Calculated properties

## Y4ZrCu (space group P4/mmm)
LDA results
formation energy: -0.03 eV/atom

## C1 Ge5 (space group P21)
PBEsol results
density of states N(E) averaged over approximately EF ± 0.4 eV: 0.332 states/eV per atom

## As2 Be1 Mg1 P2 Sn2 (space group P1)
PBEsol results
remark: without LO-TO splitting
ω_max(Γ): 543 cm-1

## Ag3 Pt1 (space group Pm-3m), +2% uniaxial strain along [111]
r2SCAN results
lattice constant a: 4.063 angstrom
calculated density: 12.85 g cm⁻³
mean nearest-neighbour (NN) spacing: 2.848 angstrom
minimum first-shell distance around Pt: 2.848 angstrom
longest center-to-vertex distance in the Pt coordination polyhedron: 2.897 angstrom
average Poisson strain: -0.584 %

## Mg1 S2 Zn1 (space group Pmn21)
HSE06+BSE results
refractive index at λ = 589 nm from the Bethe–Salpeter equation: 2.357

## h-MgO (space group P63/mmc), at 8 GPa
PET-OMat-S (machine-learned potential) results
lattice thermal conductivity at 300 K, averaged over x, y and z: 89.84 W/m·K
κL perpendicular to c at 300 K: 63.60 W/m·K
c-axis lattice thermal conductivity at 300 K: 142.3 W/m·K
Tr(κL)/3 at 300 K with zero isotopic mass variance: 97.61 W/m·K
lab value: MgO (Fm-3m) at ambient pressure: thermal conductivity 52 W/(m K) (300 K, handbook value), thermal conductivity 40 W/(m K) (ceramic, 293 K, dense); MgO (magnesia, Fm-3m) at ambient pressure: thermal conductivity 37 W/(m K) (298 K)

## CsAgMgTe2 (space group I-4m2)
HSEsol results
calculated electronic band gap: 2.36 eV

## Cd5 Se1 Te4 (space group I-4m2)
HSE06 results
calculated electronic band gap: 1.43 eV
lab value: Cd5 Se1 Te4 (alloy, F-43m): band gap 1.43 eV (photoluminescence)

## CdHgZn6S8 (space group P3m1)
PBEsol results
hole effective mass mh* harmonically averaged over directions: 0.452 m₀
Hill-averaged shear modulus GH: 27.60 GPa
VRH Young's modulus: 73.44 GPa
elastic tensor component C11: 108.1 GPa
elastic tensor component C12: 54.15 GPa

## Ag1 Sc4 Zr1 (space group P4/mmm), on the lattice of MgSc4Zr
HSE06 results
calculated electronic band gap: 0.00 eV

## Pb2ZnSnSe4 (space group R-3m)
HSE06 results
calculated lowest direct bandgap: 0.357 eV

## Co1 Cu1 Ni2 (space group R-3m)
PBEsol results
density of states N(E) averaged over approximately EF ± 0.2 eV: 1.062 states/eV per atom
Fermi velocity averaged over the Fermi surface: 3.140 10⁵ m/s
near-EF spin polarization: -67.00 %
Hill-averaged shear modulus GH: 97.89 GPa
VRH Young's modulus: 255.2 GPa
elastic tensor component C11: 386.1 GPa

## Cs1 Rb1 Se1 (space group F-43m)
DD-RSH-CAM results
calculated electronic band gap: 3.69 eV

## B2 La1 Ru2 (space group I4/mmm)
r2SCAN results
calculated electronic band gap: 0.00 eV

## Ba2Fe2Rh2As3P (space group C2)
MACE-MPA-0 (machine-learned potential) results
formation energy: -0.71 eV/atom

## Cd1 Se2 Te3 Zn4 (space group R3m)
HSE06 results
formation energy: -0.67 eV/atom

## Ca1 In1 O1 Y2 (space group P4/mmm)
SevenNet-0 (machine-learned potential) results
incompressibility: 71 GPa

## Na1 O1 (space group P-62m)
r2SCAN results
volume per atom: 12.1 Å³/atom
lab value: volume 12.40 Å³/atom (diffraction)

## Al3 Co4 Ni2 Pt2 Si1 (space group Fmm2)
PBEsol results
Poisson's ratio from the Hill-averaged bulk and shear moduli: 0.420
vL (polycrystal): 4.714 km/s
speed of sound (shear waves, polycrystal): 1.746 km/s
Debye temperature derived from elastic moduli: 247.6 K

## Hf1 Pt1 S6 Ti1 (space group P3m1)
r2SCAN+rVV10 results
hole effective mass mh* harmonically averaged over directions: 1.032 m₀

## In2SbPS6 (space group Pmn21)
PET-OMAD-S (machine-learned potential) results
volume per atom: 23.0 Å³/atom

## Cs1 F6 Fr1 Pb2 (space group Fm-3m), -2.4% biaxial strain in the (111) plane, other dimensions held
PBEsol results
wavenumber of the lowest-lying optical phonon at the Brillouin zone centre (negative if imaginary): -77.14 cm-1

## Ga1 In1 Pt2 (space group P4/mmm)
optPBE-vdW results
density of states N(E) averaged over approximately EF ± 0.2 eV: 0.400 states/eV per atom

## Ge2 Sr1 Te3 (space group P-3m1)
PBEsol results
calculated lowest direct bandgap: 1.103 eV

## Ba3Sr3S2Se4 (space group C2)
r2SCAN results
low-frequency dielectric constant: 11.9

## Ba1 Pd1 Sr3 (space group I4mm)
PBEsol results
formation energy: -0.27 eV/atom

## luzonite Cu3AsS4, +1% uniaxial strain along [100]
r2SCAN results
unit-cell edge length c: 10.44 angstrom
calculated density: 4.500 g cm⁻³
mean nearest-neighbour (NN) spacing: 2.269 angstrom
minimum first-shell distance around Cu: 2.271 angstrom
longest center-to-vertex distance in the Cu coordination polyhedron: 2.302 angstrom
average Poisson strain: -0.380 %
lab value: unstrained Cu3AsS4 (I-42m): c = 10.44 Å; unstrained Cu3AsS4 (luzonite, I-42m): density 4.438 g/cm³ (calculated from lattice constants, X-ray cell)

## As4 Be1 Pb1 Sn1 Zn1 (space group I-4)
r2SCAN results
max. Γ phonon freq. (computed cell): 505.6 cm-1
mixing enthalpy with respect to I-4 BeZnSn2As4 and I-4 BeZnPb2As4: -2.457 meV atom⁻¹

## Ga1 La1 Ni1 Pt1 (space group R3m)
r2SCAN results
formation energy: -0.80 eV/atom

## ZrRuNiSi2 (space group I-4m2)
HSE06 results
calculated electronic band gap: 0.00 eV

## Cu3 Ir4 (space group R3)
CHGNet 0.3.0 (machine-learned potential) results
remark: without LO-TO splitting
ω_max(Γ): 186 cm-1

## CsCl-type RhAl
rVV10 results
formation energy: -1.05 eV/atom
lab value: formation enthalpy -212.7 kJ/mol (powder, direct synthesis calorimetry)